Computed values

AM05 gives a free-standing 2D crystal of Mo3SeS5 (remark: doubtful: it includes the strain energy of another functional's geometry) an energy of mixing from MoSe2 and MoS2 as such sheets of -0.070 meV/atom.
PET-OMat-S (machine-learned potential) gives the (11-20) surface of InGaNAs (space group P3m1) (5.6 Å film) a surface energy of 0.6 J/m2.
As measured, Li (Im-3m) has a plasma energy of 6.4 eV (by fitting optical data). PBEsol predicts that lithium (Li) (space group Fm-3m) has a density of states within about 0.4 eV of the Fermi level of 0.511 states/eV per atom, a Drude plasma energy (mean over directions) of 6.625 eV and a resistivity times mean free path, ρλ (mean over directions) of 9.425 10⁻¹⁶ Ω m².
PBEsol gives Li2Ga2S3O (space group Pc) a mean electron mass of 0.35 m_e.
r2SCAN+D4 predicts that a neutral missing Bi atom (v_Bi) (site 6 of 6) in Bi3TeSe2 (space group P3m1) (cell size N_atoms = 36) has a net spin moment of the cell of 0.987 μB and a largest spin moment on one atom of 0.083 μB.
PBEsol gives the (001) surface of LaTaO4 (space group C2/m) (14.2 Å film) a mean distance to the nearest neighbour of 2.004 Å, a distance between the film's outermost nuclei of 12.84 Å and a shortest distance between two atoms of 1.834 Å.
LDA gives a neutral missing Ga atom (v_Ga) (site 1 of 3) in Ga3Al3NAs5 (space group Pmm2) (cell size N_atoms = 24) (remark: doubtful: the moment doesn't fit the electron count, so bands are partly filled on this k-mesh) a net spin moment of the cell of 1.128 μB and a largest spin moment on one atom of 0.493 μB.
PBE+D3(BJ) predicts that Bi2Te2Se (space group R-3m) has a volume of 32 Å³/atom.
PBE predicts that NiFe(001) surface (space group P2/m) (22.6 Å thick) has a mean distance to the nearest neighbour of 2.488 Å, a distance between the film's outermost nuclei of 20.48 Å and a shortest distance between two atoms of 2.477 Å.
LDA gives YAlGe(100) surface (space group Cmcm) (8.1 Å thick) a work function of 3.7 eV.
rev-vdW-DF2 gives a neutral Mo-on-W antisite (Mo_W) (next to 3 Se and 3 Te) in WMoSe3Te (space group P3m1) (pure-element reservoirs, 36-atom supercell) a defect formation energy of -0.5 eV.
PBEsol gives a (110)-cut slab of VPtSi (thickness ≈ 8 Å, indices referred to the ordered cell, Nb substituted for the outermost Si) a work function of 4.3 eV.
WC predicts that PtAu(11-20) surface (space group P-6m2) (9.7 Å thick) (remark: doubtful) has a density of states within about 0.2 eV of the Fermi level of 0.656 states/eV per atom.
PET-MAD-S 1.6 (machine-learned potential) gives TiAl3-type TaGa3(100) surface (5.8 Å thick) a surface energy of 1.7 J/m2.
In experiments on bulk AlP (phase not stated), the band gap is 2.45 eV (approximate). HSE06@PBE gives the (10-10) surface of wurtzite AlP (space group P63mc) (16.7 Å film) a calculated band gap of 2.6 eV.
PBEsol gives a neutral missing Bi atom (v_Bi) in Na6TlBi (space group R-3m) (cell size N_atoms = 32) a density of states within about 0.4 eV of the Fermi level of 0.404 states/eV per atom.
PBEsol predicts that Ge substituting for Si (next to 4 Ni and 5 Pd) in PdNiSi (space group Cm) (1 in 9) has a substitution energy of 0.8 eV.
r2SCAN predicts that Sc2InAlGaN5 (space group Imm2) has a mean electron mass of 0.49 m_e.
EAM (force field) gives B2 cobalt aluminide(110) surface (4.0 Å thick) a surface energy of 3.0 J/m2.
PBEsol gives ordered PdGe0.5Si0.5(010) surface (space group P21/m) (7.0 Å thick) a work function of 4.6 eV.
PBEsol gives a neutral As-on-In antisite (As_In) in ordered InSb0.25As0.75 (space group P-43m) (cell size N_atoms = 32) a mean outward shift of the defect site's first shell of neighbours of -0.039 Å and a largest shift of a host atom of 0.178 Å.
MACE-MPA-0 (machine-learned potential) predicts that NaLiTa2O6 (space group R3) has an elastic constant C44 of 65.37 GPa, a highest zone-centre vibration of the computed cell of 916.8 cm⁻¹, a Poisson's ratio (Hill average) of 0.222, a longitudinal speed of sound in a polycrystal of 5.347 km/s, a transverse speed of sound in a polycrystal of 3.197 km/s and an elastic Debye temperature of 463.8 K.
PBEsol predicts that a neutral Ga vacancy in In2GaN3 (space group C2/m) (under +2.25% of biaxial strain in the (10-10) plane ({211} on the underlying cubic axes), 24-atom cell) (remark: doubtful: the moment doesn't fit the electron count, so bands are partly filled on this k-mesh) has a net spin moment of the cell of 1.686 μB and a largest spin moment on one atom of 0.178 μB.
PBEsol gives rhombohedral BiAlO3 (remark: doubtful: it includes the strain energy of another functional's geometry) an energy of formation of -2.1 eV/atom.